First-principles data

HSE06+D3(BJ) predicts that alpha-PbO2-type GeO2 [Pbcn] has a calculated band gap of 3.77 eV. Measurements on GeO2 (rutile, P42/mnm) find a band gap of 4.68 eV (10 K, optical absorption). HSE06@PBE gives Zr3SiO8 [#38] a calculated band gap of 5.31 eV. PBE+D3(BJ) gives In2Ga2SSe3 [P3m1] (+2% biaxial strain in the (0001) plane) a calculated band gap of 0.21 eV. PW91 gives HfRuSi4 [#38] (under 4 GPa) a calculated band gap of 0.00 eV. DFT (PBE) gives Pb3Zr2TiO9 [#8] (+2.25% [001] uniaxial strain) a calculated band gap of 2.79 eV. GW (G₀W₀@PBE) predicts that NaLiS [#194] has a calculated band gap of 4.77 eV. hybrid DFT (HSE06) gives wurtzite CdS [P63mc] a calculated band gap of 2.31 eV. In the lab, it shows a band gap of 2.4 eV (greenockite). DFT (PBEsol) gives BaPO3 [P21/c] (-1.5% uniaxial strain along [100]) a calculated band gap of 5.20 eV. HSE06@PBE gives ordered Au3Ga0.5Al0.5F6 [#166] (under 5 GPa) a calculated band gap of 1.21 eV. r2SCAN+D3(BJ) gives Li2PdO2 [#71] ((100) biaxial strain, ε = +2%) a calculated band gap of 1.51 eV. hybrid DFT (HSE06) gives a two-dimensional (2D) nanosheet of AsSbSeTe2 a calculated band gap of 0.92 eV. DFT (r2SCAN) gives ZrNiSi2 [Pmn21] (+1.5% biaxial strain in the (100) plane) a calculated band gap of 0.00 eV. PBE0@PBE gives ordered Ge0.25Si0.75 [#156] ((0001) biaxial strain, ε = -1.2%) a calculated band gap of 1.36 eV. hybrid DFT (HSE06) gives antifluorite Mg2Pb a calculated band gap of 0.23 eV. DFT (r2SCAN) gives h-BN (+1.5% biaxial strain parallel to (0001), zero out-of-plane strain) a calculated band gap of 4.01 eV. As measured, unstrained BN (h-BN, P63/mmc) has a band gap of 6.1 eV. DFT-LDA gives beta′-ZnAg a calculated band gap of 0.00 eV. Experimentally, ZnAg (phase not stated) has a band gap of 0 eV (metallic, no gap).